Calculated properties

DFT-r2SCAN gives ScNi2P2 (space group P-3m1) a Hill shear modulus of 59.08 GPa, a Young's modulus (Voigt–Reuss–Hill average) of 155.5 GPa, an elastic constant C11 of 216.3 GPa, an elastic constant C12 of 89.89 GPa, an elastic constant C13 of 112.1 GPa and an elastic constant C33 of 206.1 GPa.
r2SCAN+rVV10 predicts that S2Se2WZr (space group No. 156) (+1.6% biaxial strain in the (0001) plane) has a unit-cell edge length a of 3.477 Å, a c-axis length of 12.65 Å, a ρ of 6.234 g/cm3, a nearest-neighbor distance averaged over all atoms of 2.548 Å, a shortest Se–X distance (X in the first shell) of 2.582 Å and a maximum distance from Se to its first-shell neighbors of 2.672 Å.
PET-OMAD-S+D3(BJ) (machine-learned potential) gives KLi2P (space group No. 166) (remark: doubtful) a lattice thermal conductivity at 300 K, averaged over x, y and z of 3.253 W/m·K, a lattice thermal conductivity perpendicular to the c axis at 300 K of 4.086 W/m·K, a lattice thermal conductivity in the c direction at 300 K of 1.589 W/m·K and an average lattice thermal conductivity of the isotopically pure crystal at 300 K of 3.314 W/m·K.
DFT-HSE06 predicts that ordered Pd5Zn0.5Cd0.5 (space group No. 12) has a DOS within ~0.4 eV of EF of 0.801 states/eV per atom.
DFT-r2SCAN gives Ca2N4SnZr (space group No. 10) (remark: without LO-TO splitting) a top zone-centre optical mode of 623 cm^-1.
vdW-DF3-opt1 predicts that Ag2CuMg (space group No. 139) has a DOS within ~0.2 eV of EF of 0.293 states/eV per atom and an average band velocity magnitude at EF of 12.15 10⁵ m/s.
DFT-r2SCAN predicts that VRuO4 (space group Cmmm) (remark: doubtful: the cells may be in different spin or electronic states, so their differences needn't come from the stated change; without LO-TO splitting) has a top zone-centre optical mode of 732 cm^-1.
r2SCAN+rVV10 predicts that BaZrWO6 (space group P312) has a formation enthalpy of -3.10 eV/atom.
PET-OMAD-S (machine-learned potential) gives AgInZr2 (space group No. 65) a formation enthalpy of -0.22 eV/atom.
DFT-r2SCAN gives α-GaN (+2% biaxial strain in the (11-20) plane) (remark: without LO-TO splitting) a top zone-centre optical mode of 665 cm^-1. In the lab, unstrained GaN (P63mc) shows a highest zone-centre phonon of 692 cm⁻¹ (300 K, inelastic x-ray scattering).
DFT-r2SCAN predicts that AlAs4B2Ga (space group No. 38) has a formation enthalpy of -0.11 eV/atom.
DFT-HSE06 predicts that BiSb3Sc6Te2 (space group No. 5) has a DOS within ~0.4 eV of EF of 0.351 states/eV per atom and a ΔE_mix vs. Immm Sc3Sb2Te and Immm Sc3Bi2Te of 0.016 meV/atom.
Stillinger-Weber (force field) predicts that HgZn2SeTe2 (space group Imm2) (+0.5% uniaxial strain along [010]) (remark: without LO-TO splitting) has a top zone-centre optical mode of 301 cm^-1.
PET-OMat-S (machine-learned potential) gives AgCdHfPd (space group No. 216) a Hill shear modulus of 20.85 GPa, a Young's modulus (Voigt–Reuss–Hill average) of 59.01 GPa, an elastic constant C11 of 122.3 GPa, an elastic constant C12 of 112.9 GPa, an elastic constant C44 of 49.07 GPa and a Poisson's ratio (Voigt–Reuss–Hill average) of 0.415.
DFT-r2SCAN predicts that As4Cs2Mg3Si (space group No. 21) has a ρ of 3.865 g/cm3, a nearest-neighbor distance averaged over all atoms of 2.772 Å, a unit-cell edge length a of 6.144 Å, a b lattice parameter of 15.19 Å, a c-axis length of 6.135 Å and an average distance between Cs and its 20 nearest neighbours of 4.167 Å.
DFT-PBEsol gives Ga2Mg3Rh (space group No. 71) (+2% uniaxial strain along [100], other dimensions held) a lowest zone-centre optic mode frequency (negative when imaginary) of 78.34 cm^-1.